Simulation summary

| crystal | space group | case | experiment | theory | remark | result |
|---|---|---|---|---|---|---|
| C$_{26}$H$_{12}$Br$_{4}$GaS$_{14}$ | P2$_{1}$/m | +0.8% isotropic strain within the (001) plane | - | HSE06+D3(BJ) | - | calculated band gap 0.00 eV |
| Al5 Ta1 W2 | P4/mmm | - | - | PET-MAD-S 1.6 (machine-learned potential) | - | lowest optical phonon at the zone centre (negative if imaginary) 73.17 cm⁻¹ |
| As2 B1 Ga1 | P$\bar{4}$m2 | - | - | PBEsol+D3(BJ) | - | bulk modulus 102 GPa |
| La1 O6 Sc3 | Imm2 | - | - | MACE-MPA-0+D3(BJ) (machine-learned potential) | - | energy of formation -3.68 eV/atom |
| Cd1 In1 Li1 Se1 Te2 | P1 | P1 ordered phase, 56% dissimilar pairs | - | DFT-PBEsol | - | transverse speed of sound in a polycrystal 1.535 km/s; elastic Debye temperature 163.9 K |
| Cl6 Pd1 Sr1 | R$\bar{3}$ | - | - | DFT (LDA) | - | hole mass (harmonic mean over directions) 2.141 m_e; shear modulus (Hill average) 10.90 GPa; Young's modulus (Hill average) 30.10 GPa; elastic constant C11 62.28 GPa; elastic constant C12 35.21 GPa |
| C$_{18}$H$_{4}$Cl$_{4}$As$_{4}$S$_{4}$ | P$\bar{1}$ | - | - | RS-DDH | - | calculated smallest direct gap 2.132 eV |
| Co2 Ta1 | Fd$\bar{3}$m | - | - | MACE-MPA-0 (machine-learned potential) | without LO-TO splitting | top optical phonon 339 cm-1 |
| Mg2HfZrRh2Ga2 | Fmm2 | - | - | BEEF-vdW | doubtful | energy relative to the P-4m2 order with 100% unlike pairs 24.12 meV/atom |
| YTi2N3 | I4/mmm | +2% biaxial strain in the (001) plane | - | DFT (r2SCAN) | - | volume 11.6 Å³/atom |
| Pt4CoAl5 | P4/mmm | - | - | r2SCAN+rVV10 | - | density of states within about 0.2 eV of the Fermi level 0.307 states/eV per atom; spin polarisation near the Fermi level 5.19 %; largest spin moment on one atom 1.086 μB |
| Ga1 Mn2 Ta1 | Fm$\bar{3}$m | - | - | DFT-PBEsol | - | elastic constant C12 178.4 GPa; elastic constant C44 137.9 GPa; largest spin moment on one atom 1.135 μB; Poisson's ratio (Hill average) 0.298; longitudinal speed of sound in a polycrystal 5.619 km/s; transverse speed of sound in a polycrystal 3.014 km/s |
| Hf1 S3 Sn1 Te1 | P3m1 | - | - | r2SCAN+rVV10 | - | energy of formation -1.05 eV/atom |
| As3 B2 Ga1 | Imm2 | - | - | hybrid DFT (HSE06) | - | volume 16.2 Å³/atom |
| Ba2 Cr1 Mn1 O6 | Fm$\bar{3}$m | external pressure of 10 GPa | - | DFT (r2SCAN) | - | calculated band gap 0.00 eV |
| Ta2MnPd9 | I4/mmm | - | - | MACE-MPA-0 (machine-learned potential) | not the ground state | volume 15.5 Å³/atom |
| ordered In$_{0.75}$Al$_{0.25}$Sb | Pc | - | - | hybrid DFT (HSE06) | - | calculated band gap 0.75 eV |
| Hg3Zn2Te5 | R3m | - | - | DFT-PBEsol | - | energy of formation -0.22 eV/atom |
| RhAgP2O8 | C2/m | +1% biaxial strain in the (001) plane | - | DFT (r2SCAN) | - | volume 12.1 Å³/atom |
| LaNi4Ag | F-43m | - | - | DFT-PBEsol | - | energy of formation -0.19 eV/atom |
| As3 B1 In4 Sb2 | R3m | +1% isotropic strain within the (11$\bar{2}$0) plane | - | DFT (r2SCAN) | - | energy relative to the unstrained cell 1.732 meV/atom; mean in-plane stress, positive in tension 1.093 GPa |
| Heusler FeCo$_{2}$Ga | - | - | formation enthalpy -103.2 kJ/mol (powder, 298 K, high-temperature direct synthesis calorimetry) | PET-OMat-S (machine-learned potential) | - | energy of formation -0.22 eV/atom |
| Au4 La3 Sn4 Y1 | C2/m | - | - | BEEF-vdW | - | calculated band gap 0.00 eV |
| YLu3Cu4C4 | Fmm2 | - | - | DFT (r2SCAN) | - | lattice constant a 7.432 Å; lattice constant b 7.433 Å; lattice constant c 13.07 Å; density 8.429 g/cm³; mean distance to the nearest neighbour 2.060 Å |
| In1 Mg3 Pb2 Pd2 Ru1 | Amm2 | - | - | BEEF-vdW | - | energy of formation -0.21 eV/atom |
| Cd3PbS4 | Pm-3m | - | - | DFT (LDA) | - | bulk modulus 81 GPa |
| ScRh4In3 | R-3m | +2.25% shear strain between [1-100] and [0001] | - | DFT-PBEsol | doubtful: the average over energy may be far from the value at the Fermi level itself, and can even change the other way | density of states within about 0.2 eV of the Fermi level 0.498 states/eV per atom |
| H6 Pd1 Rb2 | Fm$\bar{3}$m | under biaxial strain of +1% in the (001) plane, other dimensions fixed | - | DFT (r2SCAN) | doubtful | hole mass (harmonic mean over directions) 4.080 m_e |
| V11Co | Immm | +2.4% uniaxial strain along [001] | - | DFT (r2SCAN) | - | lattice constant a 4.168 Å; lattice constant b 5.904 Å; lattice constant c 12.60 Å; density 6.632 g/cm³; mean distance to the nearest neighbour 2.550 Å; shortest distance from V to its first shell of neighbours 2.547 Å |
| Ca2 O6 Ta1 Zr1 | Fm$\bar{3}$m | - | - | v2-sregTM | - | calculated band gap 0.00 eV |
| In1 N2 Y3 | P6$_{3}$/mmc | external pressure of 16 GPa | - | TM | - | volume 16.7 Å³/atom |
| Nb1 O4 Rb3 | I$\bar{4}$2m | +1.5% isotropic strain within the (100) plane | - | hybrid DFT (HSE06) | - | mean electron mass 0.58 m_e |